Measurements on unstrained Tl3Y (L1_2, Pm-3m) find a band gap of 0 eV (a metal, no gap).
Q: What does WC give for cubic Tl3Y in Pm-3m (on the lattice of YIn3)?
A: The calculated band-gap energy is 0.0 eV.

Task: estimate the GGA-PBEsol result for monoclinic Bi4PO4I in C2/m (+1% biaxial strain in the (010) plane) (remark: doubtful: the gap is so narrow that the bands may be inverted).
Answer: electron effective mass m* 0.14 m0

Q: What does GGA-PBEsol give for a two-dimensional structure of C (carbon) (+2% uniaxial strain in its plane, at right angles to a shortest lattice vector)?
A: The average nearest-neighbour interatomic distance is 1.427 Å, the vertical height h between the lowest and highest atoms is 0.000 Å, the shortest C nearest-neighbour distance is 1.427 Å, the longest C bond length in the first coordination shell is 1.445 Å and the in-plane strain perpendicular to the loading direction is -0.345 %.

Experiment gives LiNbO3 (R3c) a volume of 10.62 Å³/atom (293 K, diffraction).
Task: estimate the MACE-MPA-0 (machine-learned potential) result for ferroelectric LiNbO3 in R3c.
Answer: average volume per atom 11 Å³ per atom

Q: What does r2SCAN meta-GGA give for Sr2ZrTiO6 in Amm2 (started as Amm2)?
A: The wavenumber of the lowest-lying optical phonon at the Brillouin zone centre (negative if imaginary) is 77.13 cm^-1.

Task: estimate the r2SCAN meta-GGA result for a sheet of ZrS2 (-1.5% uniaxial strain along a shortest lattice vector).
Answer: valence band maximum below the vacuum level 6.7 eV

Task: estimate the GGA-PBE result for monoclinic Mo3NbO8 in C2/m (remark: doubtful: it includes the strain energy of another functional's geometry).
Answer: ΔH_f -2.0 eV/atom

Task: estimate the GGA-PBEsol result for La6MgInC2 in P4/mmm.
Answer: crystal density 5.925 g cm⁻³, average nearest-neighbour interatomic distance 2.804 Å, lattice constant a 5.189 Å, length of lattice vector c 10.38 Å and mean distance d_avg of the 12 nearest atoms from the Mg site 3.693 Å

Q: What does GFN1-xTB (tight binding) give for monoclinic MoW2S6 in Cm (remark: doubtful)?
A: The electron effective mass m* is 0.76 m0.

Q: What does r2SCAN meta-GGA give for trigonal K3ClI2 in P-3m1 (-1.2% biaxial strain in the (11-20) plane)?
A: The relative change in the (11-20) interplanar spacing is 0.992 %.

Task: estimate the GGA-PBE result for rhombohedral H2ZrMoO6 in R-3.
Answer: average volume per atom 9 Å³ per atom

Task: estimate the optB88-vdW result for trigonal WNbS3Se in P3m1 (-2% biaxial strain in the (0001) plane).
Answer: electronic density of states near the Fermi level (within about 0.2 eV) 0.475 states/eV per atom

Q: What does RPBE give for cubic NiHfSi in F-43m (+2.25% uniaxial strain along [001])?
A: The strain-induced change in total energy is 5.074 meV per atom and the stress along the uniaxial loading direction (positive for tension) is 4.304 GPa.

Task: estimate the PBE+D3(BJ) result for orthorhombic VOF3 (vanadyl trifluoride) in Pnc2 (+0.75% biaxial strain in the (100) plane).
Answer: calculated band-gap energy 2.2 eV

Task: estimate the GGA-PBEsol result for cubic CdRuFe2 in Fm-3m.
Answer: average volume per atom 14 Å³ per atom

Task: estimate the PET-MAD-S 1.6 (machine-learned potential) result for tetragonal TiZrBa2O6 in P4/mmm (+1% biaxial strain in the (100) plane).
Answer: average volume per atom 14 Å³ per atom

Task: estimate the PBE+D3(BJ) result for cubic AlNaCs2Cl6 in Fm-3m.
Answer: electron effective mass m* 0.44 m0

Experiment gives Mg0.5Zn0.5O (alloy) a band gap of 4.5 eV (film).
Task: estimate the r2SCAN meta-GGA result for monoclinic ordered Mg0.5Zn0.5O in Cm.
Answer: calculated band-gap energy 2.6 eV

Task: estimate the GGA-PBEsol result for BaHfZn2 in P4/mmm (-1% uniaxial strain along [110]).
Answer: lattice constant a 3.397 Å, length of lattice vector c 7.782 Å, crystal density 8.259 g cm⁻³, average nearest-neighbour interatomic distance 2.950 Å, shortest Hf nearest-neighbour distance 2.801 Å and longest Hf bond length in the first coordination shell 2.815 Å

Q: What does GGA-PBEsol give for monoclinic W2ZnMgO8 in P2?
A: The wavenumber of the lowest-lying optical phonon at the Brillouin zone centre (negative if imaginary) is 95.24 cm^-1.

Q: What does GGA-PBE give for HfZr3O8 in Amm2?
A: The calculated direct band gap is 4.204 eV.

Task: estimate the GGA-PBE result for trigonal ordered In0.5Ga0.5As in P3m1 (-0.5% biaxial strain in the (0001) plane).
Answer: strain-induced change in total energy 0.524 meV per atom and average in-plane stress (tensile positive) -0.606 GPa

When SrHfO3 (cubic perovskite, Pm-3m) is measured, the band gap is 6.1 eV.
Task: estimate the GGA-PBEsol result for tetragonal SrHfO3 (strontium hafnate) in P4mm.
Answer: calculated band-gap energy 3.7 eV

Task: estimate the r2SCAN meta-GGA result for monoclinic ordered Sn0.5Ge0.5O2 in P2/c (-3.6% biaxial strain in the (100) plane).
Answer: total (electronic + ionic) dielectric constant 13

Experiment gives Cs2TiCl6 (Fm-3m) a volume of 29.64 Å³/atom (diffraction).
Q: What does SevenNet-l3i5 (machine-learned potential) give for vacancy-ordered double perovskite cesium hexachlorotitanate?
A: The average volume per atom is 33 Å³ per atom.

Q: What does HSE06@PBE give for SnGeSb4Te8 in P2/m (-0.75% uniaxial strain along [100]) (remark: doubtful: the step to a band edge, which was taken from another method's bands, may not hold here)?
A: The calculated direct band gap is 0.429 eV.

When unstrained SiC (zincblende, F-43m) is measured, the electron mass is 0.31 m_e.
Task: estimate the LDA (VWN) result for 3C-SiC in F-43m (+3% uniaxial strain along [110]).
Answer: electron effective mass m* 0.30 m0

As measured, Pd (Fm-3m) has a volume of 14.75 Å³/atom (diffraction).
Task: estimate the GGA-PBE result for face-centered cubic palladium.
Answer: average volume per atom 15 Å³ per atom

Task: estimate the PET-OMAD-S (machine-learned potential) result for LiBi in P4/mmm.
Answer: VRH shear modulus G 15.05 GPa, modulus of elasticity (Hill average) 39.86 GPa, elastic modulus C11 93.24 GPa, elastic modulus C12 13.47 GPa, elastic modulus C13 20.66 GPa and elastic modulus C33 52.97 GPa

Task: estimate the GGA-PBEsol result for L12 Pt3Ag in Pm-3m.
Answer: electronic density of states near the Fermi level (within about 0.2 eV) 0.911 states/eV per atom and Fermi-surface average of v_F 4.309 10⁵ m/s

Task: estimate the GGA-PBE result for monoclinic Ag2CuTeS3Br in Cm (remark: doubtful).
Answer: m_h* (harmonic average over directions) 0.661 m0

Q: What does GGA-PBEsol give for orthorhombic MoTi in Cmmm (+2.25% shear strain between [100] and [010])?
A: The calculated band-gap energy is 0.0 eV.